DFT results

- C₁₂H₁₂Cl₄CuN₂ (P-1, #2): r2SCAN+rVV10 gap slope with pressure 31.6 meV/GPa, computed gap slope with log volume -0.53 eV, computed least direct gap slope with log volume -0.59 eV, hydrostatic bulk modulus 16.7 GPa
- tetragonal perovskite SZO: r2SCAN gap slope with pressure 24.7 meV/GPa, computed gap slope with log volume -3.84 eV, hydrostatic bulk modulus 155 GPa; vs measured: SrZrO3 (Pnma): bulk modulus = 157 GPa (powder, quoted from McKnight et al. and Knight and Bull)
- strontium yttrium oxide (Cmcm, #63): r2SCAN gap slope with pressure -9.4 meV/GPa, computed gap slope with log volume 1.21 eV, computed least direct gap slope with log volume 1.30 eV, hydrostatic bulk modulus 128 GPa
- C₁₃H₁₄FIN₂ (P-1, #2): r2SCAN+rVV10 gap slope with pressure -81.5 meV/GPa, computed gap slope with log volume 0.86 eV, computed least direct gap slope with log volume 0.78 eV, hydrostatic bulk modulus 10.6 GPa
- La4Al2O9 (P21/c): r2SCAN gap slope with pressure 27.1 meV/GPa, computed gap slope with log volume -3.18 eV, computed least direct gap slope with log volume -3.20 eV, hydrostatic bulk modulus 117 GPa
- SrAg2GaF8 (P2/m): r2SCAN gap slope with pressure -38.0 meV/GPa, computed gap slope with log volume 1.25 eV, computed least direct gap slope with log volume 0.58 eV, log moment slope with log volume 0.05, hydrostatic bulk modulus 33.0 GPa
- Rb₄YbI₆ (R-3c, #167): r2SCAN+rVV10 gap slope with pressure 204 meV/GPa, computed gap slope with log volume -2.68 eV, computed least direct gap slope with log volume -2.69 eV, hydrostatic bulk modulus 13.2 GPa
- C14H18Ag2I4N2 (P-1): r2SCAN+rVV10 gap slope with pressure 57.5 meV/GPa, computed gap slope with log volume -0.73 eV, computed least direct gap slope with log volume -0.92 eV, hydrostatic bulk modulus 12.7 GPa
- Cs2MoO2S2 (C2/c): r2SCAN+rVV10 gap slope with pressure -117 meV/GPa, computed gap slope with log volume 2.06 eV, computed least direct gap slope with log volume 1.00 eV, hydrostatic bulk modulus 17.6 GPa
- CuZnW2O8 (P1): r2SCAN gap slope with pressure -69.9 meV/GPa, computed gap slope with log volume 7.12 eV, computed least direct gap slope with log volume 6.35 eV, log moment slope with log volume 0.15, hydrostatic bulk modulus 102 GPa
- SbAsS3 (Pnma): r2SCAN+rVV10 gap slope with pressure -159 meV/GPa, computed gap slope with log volume 3.55 eV, computed least direct gap slope with log volume 2.70 eV, hydrostatic bulk modulus 22.4 GPa
- SmTiO3 (Pnma): r2SCAN+U (remark: 4f levels left out; 4f moments left out) gap slope with pressure -11.6 meV/GPa, computed gap slope with log volume 2.18 eV, computed least direct gap slope with log volume 2.07 eV, log moment slope with log volume 0.09, hydrostatic bulk modulus 188 GPa
- Ca₃AsP₂ (P-62m, #189): r2SCAN+rVV10 gap slope with pressure -5.4 meV/GPa, computed gap slope with log volume 0.30 eV, computed least direct gap slope with log volume 0.62 eV, hydrostatic bulk modulus 55.5 GPa
- C₉H₁₁ClCuN₆ (Pmn2₁, #31): r2SCAN+rVV10 gap slope with pressure -15.4 meV/GPa, computed gap slope with log volume 0.22 eV, computed least direct gap slope with log volume 0.10 eV, hydrostatic bulk modulus 14.3 GPa
- Ho2Si2O7 (P-1): r2SCAN (remark: 4f levels left out) gap slope with pressure 30.7 meV/GPa, computed gap slope with log volume -4.24 eV, computed least direct gap slope with log volume -4.66 eV, hydrostatic bulk modulus 138 GPa
- C₇H₇BrN₂O (P2₁, #4): r2SCAN+rVV10 gap slope with pressure -142 meV/GPa, computed gap slope with log volume 2.00 eV, computed least direct gap slope with log volume 1.18 eV, hydrostatic bulk modulus 14.1 GPa
- ZrSn(PO₄)₂ (C2/m, #12): r2SCAN gap slope with pressure -90.0 meV/GPa, computed gap slope with log volume 4.74 eV, hydrostatic bulk modulus 52.6 GPa
- Ba3Mn2O8 (R-3m): r2SCAN+U gap slope with pressure 0.1 meV/GPa, computed gap slope with log volume -0.01 eV, computed least direct gap slope with log volume -0.03 eV, log moment slope with log volume 0.12, hydrostatic bulk modulus 78.4 GPa
- BaSnOTe (Pnma, #62): r2SCAN+rVV10 gap slope with pressure 17.2 meV/GPa, computed gap slope with log volume -0.60 eV, computed least direct gap slope with log volume -0.60 eV, hydrostatic bulk modulus 34.9 GPa
- Ba₂Fe₂AlF₁₁ (P3₂, #145): r2SCAN+U gap slope with pressure -7.3 meV/GPa, computed gap slope with log volume 0.40 eV, computed least direct gap slope with log volume 0.39 eV, log moment slope with log volume 0.01, hydrostatic bulk modulus 54.6 GPa
- Na3Ga(PO4)2 (P-1): r2SCAN gap slope with pressure 61.2 meV/GPa, computed gap slope with log volume -3.20 eV, computed least direct gap slope with log volume -3.03 eV, hydrostatic bulk modulus 52.3 GPa
- TaWO₅ (C2/c, #15): r2SCAN+U gap slope with pressure -6.0 meV/GPa, computed gap slope with log volume 1.30 eV, computed least direct gap slope with log volume 0.72 eV, log moment slope with log volume 0.47, hydrostatic bulk modulus 218 GPa
- Sr₃Ga₂ZrO₈ (P-3m1, #164): r2SCAN gap slope with pressure 45.4 meV/GPa, computed gap slope with log volume -4.95 eV, computed least direct gap slope with log volume -4.52 eV, hydrostatic bulk modulus 109 GPa
- Sr₄Rh₂HfO₉ (P321, #150): r2SCAN gap slope with pressure 9.5 meV/GPa, computed gap slope with log volume -1.05 eV, computed least direct gap slope with log volume -0.98 eV, hydrostatic bulk modulus 110 GPa